Simulation summary

formula & space group & case & measured & method & remark & theoretical band gap [eV] \\
\hline
Mg$_{2}$Zn$_{3}$STe$_{4}$ & R3m & - & - & PBEsol+U & - & 0.82 \\
RaAuSeF & P4/nmm & -1.5% biaxial strain in the (110) plane & - & mTASK & - & 1.21 \\
Fr2NbSeCl5 & I4mm & +3% uniaxial strain along [001], other dimensions held & - & HSE06 & - & 2.71 \\
Y$_{2}$PdGa & Amm2 & - & - & LDA & - & 0.00 \\
InGe2NbO8 & I-4m2 & - & - & HSE06 & - & 4.68 \\
Ga$_{2}$NP & Pmm2 & - & - & SCAN & - & 0.00 \\
TiP-type ZrAs & - & +5.4% shear strain between [11-20] and [0001] & unstrained ZrAs (P63/mmc): band gap = 0 eV (metallic, no gap) & HSE06 & - & 0.00 \\
Cu & R-3m & - & Cu (Fm-3m): band gap = 0 eV (a metal, no gap) & LDA & - & 0.00 \\
MgNbIrNi & F-43m & - & - & PBEsol & - & 0.00 \\
HfTiZnCu & P4mm & on the lattice of HfTiAuCu & - & LDA & - & 0.00 \\
La6Tl3In & Pmm2 & - & - & HISS & doubtful: it relaxed to a cell whose proportions differ from the given one's by over 8% & 0.00 \\
InGaAl3As5 & R3m & - & - & HSE06 & - & 1.32 \\
CoTeO & P4/nmm & - & - & HSE12s & - & 0.00 \\
KInW$_{2}$O$_{8}$ & P-3m1 & - & - & HSE06 & - & 6.29 \\
GeSi$_{2}$ & Imma & - & - & GFN1-xTB (tight binding) & - & 0.32 \\
Sr$_{3}$SeTe$_{2}$ & P-3m1 & - & - & DD-PBE0 & - & 2.67 \\